Calculated properties

1. orthorhombic Cd3ZnTe4 (cadmium zinc telluride) (#26), neutral Cu_i, 32-atom supercell, referenced to the pure elements: PBEsol (remark: doubtful) energy of formation 1.72 eV
2. tetragonal Ti-Mo compound TiMo8 (#139): LDA N(E) within ~0.4 eV of E_F 0.606 states/eV per atom
3. B27 iron monoboride, (001)-oriented surface, 4.0 Å slab: LDA (remark: doubtful: it includes the strain energy of another functional's geometry) surface formation energy 3.79 J/m^2
4. trigonal Ti5NbCN5 (#156), neutral N_C, 48-atom host supercell: PBEsol N(E) within ~0.4 eV of E_F 0.388 states/eV per atom
5. monoclinic BiSbS3 (#12), atomically thin sheet, number of layers: 1: HSE06+D3 E_vac − E_VBM 6.62 eV
6. rhombohedral Ca-Ru-Ga compound CaRuGa2 (#166), (11-20)-oriented surface, 6.3 Å slab: HSE06 vacuum work function 3.92 eV
7. triclinic SrAg2SiSSe3 (#1), neutral V_Se (site 1 of 3), 32-atom supercell, referenced to the pure elements: OFR2 (remark: doubtful: it includes the strain energy of another functional's geometry) energy of formation 2.06 eV
8. rhombohedral Mg-Ni-Cu compound MgNi2Cu3 (#166): r2SCAN heat of formation 0.01 eV per atom
9. rhombohedral In8PAs3Sb4 (#160), neutral Sb_As (site 2 of 3), 48-atom supercell, referenced to the pure elements: r2SCAN energy of formation 0.28 eV
10. Mo3S4 (R-3), Nb substituting for Mo, 1 in 12: r2SCAN+rVV10 calculated occupied-unoccupied gap 0.000 eV
11. orthorhombic zinc telluride (#21): HSE06 strong-absorption edge at α = 10 × 10⁴ cm⁻¹ 2.712 eV, power reflection coefficient at 589 nm 32.74 %, refractive index at a wavelength of 589 nm 3.672, optical constant k at λ = 589 nm 0.094, refractive index at a wavelength of 193 nm 1.528, optical constant k at λ = 193 nm 2.402; vs experimental value: ZnTe (cubic, point group -43m, F-43m): refractive index 2.93 (single crystal, at 690 nm)
12. spinel zinc gallium oxide (#227), Cd_Zn, 1 of 8 replaced: r2SCAN0 calculated maximum bandgap in the neighbourhood of the Fermi energy 5.560 eV, calculated occupied-unoccupied gap 5.560 eV
13. rhombohedral sodium azide (#166), neutral V_Na, 32-atom host supercell: r2SCAN+D3(BJ)-ATM total spin moment per cell 1 μB, highest spin moment of any atom 0.044 μB
14. In3GaAs3Sb (P1), Al substituting for Ga, 1 in 4: r2SCAN unit-cell edge length a 4.312 Å, lattice constant b 7.489 Å, unit-cell parameter c 7.517 Å, average distance from the dopant site to its 4 nearest neighbors 2.564 Å, relative variation of the volume per atom -0.026 %
15. tetragonal TiNb3C2N2 (#139), Mo_Nb (next to 2 C and 4 N), 1 of 12 replaced: HSE06 energy of substitution 1.86 eV
16. rhombohedral PbSnSeTe (#166), Sb_Te (next to 6 Pb), 1 of 8 replaced: HSE06 (remark: doubtful) energy of substitution 1.36 eV
17. orthorhombic Sc-Zr-In compound ScZr2In3 (#65), (100)-oriented surface, 13.2 Å slab: PBEsol N(E) within ~0.2 eV of E_F 0.946 states/eV per atom
18. tetragonal ScSbSe (#129): PBEsol lowest optical phonon frequency at Γ (imaginary shown as negative) 47.46 cm-1
19. tetragonal Ba-Y-Ag-Bi compound Ba2YAg3Bi4 (#115), neutral Y_Ba, 30-atom supercell, referenced to the pure elements: TM (remark: doubtful: it includes the strain energy of another functional's geometry) energy of formation 1.81 eV
20. PuCl3, sheet: PBEsol vacuum work function 5.52 eV
21. monoclinic germanium oxide (#12), (110)-oriented surface, 11.3 Å slab: HSE06 electron affinity χ 4.77 eV
22. orthorhombic Lu-Au compound LuAu3 (#59): r2SCAN+rVV10 N(E) within ~0.4 eV of E_F 0.328 states/eV per atom
23. SrZn2InGa (Imm2), (010) surface, 8.7 Å film: BLYP N(E) within ~0.2 eV of E_F 0.442 states/eV per atom
24. orthorhombic TiPdSi (titanium palladium silicide) (#62), (001)-oriented surface, 11.0 Å slab: r2SCAN vacuum work function 3.92 eV
25. tetragonal Ti-Mn-In compound Ti2MnIn (#123), (110)-oriented surface, 4.3 Å slab: r2SCAN N(E) within ~0.2 eV of E_F 0.759 states/eV per atom
26. orthorhombic Hf3Cu4Si4 (hafnium copper silicide) (#71): SOGGA11 (remark: doubtful: it includes the strain energy of another functional's geometry) heat of formation -0.40 eV per atom
27. rhombohedral Ge2SeTe (#160), (11-20)-oriented surface, 4.1 Å slab: HSE06 ⟨d_NN⟩ 2.621 Å, vertical distance between the film's topmost and bottommost nuclei 2.011 Å, shortest interatomic distance d_min 2.552 Å
28. rhombohedral ZnAlPS (#160), (11-20)-oriented surface, 13.4 Å slab: HSE06 electron affinity χ 3.74 eV
29. VP2O7 (P21): r2SCAN unit-cell edge length a 4.802 Å, lattice constant b 7.906 Å, unit-cell parameter c 6.888 Å; vs experimental value: a = 4.772, b = 7.871, c = 6.862 Å (powder, diffraction, on the paper's own axes)
30. tetragonal Hf-Co-Zn compound Hf5CoZn4 (#123): r2SCAN N(E) within ~0.2 eV of E_F 0.443 states/eV per atom
31. Au3InSb2 (I4/mmm), (100) surface, 7.9 Å film: r2SCAN (remark: doubtful) N(E) within ~0.2 eV of E_F 0.562 states/eV per atom
32. orthorhombic Co-Cu compound Co5Cu2 (#71), (100)-oriented surface, 6.2 Å slab: PBEsol surface formation energy 2.61 J/m^2